Simulation summary

Crystal; Space group; System; Functional; Remark; Result; measured
ordered Mg0.5Hg0.5O; R-3m, no. 166; -; r²SCAN with independent particles and HSE06's gap; -; "constringence 18.6; spread in the absorption edge across light polarizations 0.13 eV; independent-particle electronic dielectric constant 4.74; maximum theoretical power conversion efficiency (PCE) of a solar absorber layer 500 nm thick 0.1 %; linear absorption coefficient at a wavelength of 589 nm 0.00 per μm"; -
ZnKSb; P6_3/mmc, no. 194; (11-20) facet; DFT-r2SCAN; -; γ_surf 0.47 J/m2; -
PaNaO3; Pm-3m, no. 221; -; r²SCAN, harmonic; -; "r2SCAN maximum zone-center phonon frequency without the nonanalytic correction 480 cm⁻¹; largest imaginary phonon frequency (r2SCAN, given as negative, 0 if none) -147 cm⁻¹; frequency of the lowest-lying optic mode at the Brillouin-zone centre calculated with r2SCAN (negative when imaginary) -90.7 cm⁻¹; maximum phonon frequency (r2SCAN) 851 cm⁻¹; r2SCAN minimum phonon frequency ω_min over cell-doubling modes (< 0 if imaginary) -147 cm⁻¹; octahedral tilt mode frequency (r2SCAN, negative if imaginary) -147 cm⁻¹"; -
Al17O21N3; P1; -; r²SCANh; -; magnetic moment per atom 0.00 μB/atom; -
AuSiP; R3m; -; rev-vdW-DF2; -; formation energy from the elements -0.19 eV per atom; -
BaBF5; Pmn2_1, no. 31; (010) facet; DFT-r2SCAN; -; ionization potential (IP) 10.55 eV; -
Al2Y6N; Fm-3m, no. 225; -; anisotropic Eliashberg theory in PBEsol; -; superconducting transition temperature from anisotropic Eliashberg theory 0.6 K; -
Ta6Sr3Si4O26; P-62m, no. 189; -; DFT-HSE06; -; average volume per atom 13.6 Å3/atom; volume 13.47 Å³/atom (diffraction)
WCaSrBaO6; Cm, no. 8; (111) facet; r²SCAN+rVV10; -; γ_surf 1.35 J/m2; -
Cr2Ta; Fd-3m, no. 227; -; Eliashberg theory (on r²SCAN's linear response, with PBEsol's spin-orbit correction); -; "ξ_clean (r²SCAN, incl. spin-orbit coupling correction, if any) 30 nm; product λ⟨ω²⟩ of EPC constant and mean square phonon frequency in r2SCAN, with any SOC correction 493 meV²; r2SCAN logarithmically averaged phonon energy ħω_log, with the spin-orbit coupling correction if any 21.3 meV"; -
TaMgLaSrO6; P2_1, no. 4; (112) facet; DFT-r2SCAN; -; γ_surf 1.35 J/m2; -
CaPdSn2; Cmcm; (021) surface; DFT-r2SCAN; -; γ_surf 0.61 J/m2; -
SnCoHo; Pnma, no. 62; -; DFT-r2SCAN; -; average volume per atom 20.6 Å3/atom; -
Bi4In4K3; C2/m, no. 12; -; r²SCAN+rVV10; -; average volume per atom 36.2 Å3/atom; -
Ni3LaSi2; Imma, no. 74; -; DFT-r2SCAN; -; "shear modulus 69 GPa; tensile modulus 178 GPa"; -
Ni3Hf3Sb4; I-43d, no. 220; -; DFT-r2SCAN; -; "aa component of the lattice thermal conductivity tensor at 300 K (BTE with r2SCAN force constants) 2.72 W m⁻¹ K⁻¹; lattice contribution to the thermal conductivity along b at 300 K (Boltzmann transport, r2SCAN meta-GGA) 2.72 W m⁻¹ K⁻¹; lattice thermal conductivity along the c axis at 300 K (BTE, r2SCAN) 2.72 W m⁻¹ K⁻¹; MFP below which phonons contribute 50% of κ_lat at 300 K (r²SCAN, BTE) 42.8 nm; four-phonon contribution to the total scattering rate of heat-carrying phonons at 300 K (BTE, r2SCAN) 4.2 %; r2SCAN Boltzmann-transport lattice thermal conductivity κl along the best-conducting direction at 300 K 2.72 W m⁻¹ K⁻¹"; thermal conductivity 2.7 W/(m K) (polycrystal, 295 K, measured total thermal conductivity)
Sr2SbCl; R-3m, no. 166; -; DFT-HSE06; -; computed band gap 1.58 eV; -
Mg8Ho3; R-3m, no. 166; -; r²SCAN+rVV10; -; "shear modulus 29 GPa; tensile modulus 71 GPa"; -
MgCaBaSb2; Cmc2_1, no. 36; -; TASK; -; computed smallest vertical gap minus fundamental gap at the TASK level 0.23 eV; -
Al3Mn; I4/mmm, no. 139; (112) facet; DFT-r2SCAN; -; γ_surf 0.91 J/m2; -
BiY6O12; R-3, no. 148; -; DFT-r2SCAN; -; "maximum on-site magnetic moment 0.16 μB; Js 0.04 T; magnitude of the spin polarisation of the Fermi-level density of states 100 %; energy gain of the FM state over the most stable alternative spin configuration 14 meV per magnetic atom"; -
Ag2S3; C2/c; (11-1) surface; DFT-r2SCAN; may be polar; γ_surf 0.31 J/m2; -
Mg2Ge2As3P; C2, no. 5; -; DFT-HSE06; -; computed smallest direct gap 1.77 eV; -
POBr3; Pnma, no. 62; -; HSE06+D3; -; "computed smallest direct gap 4.58 eV; ρ_calc 3.48 g/cm³; energy relative to competing phases 0 meV per atom"; POBr3 (phase not stated): density 3.342 g/cm³ (194 K)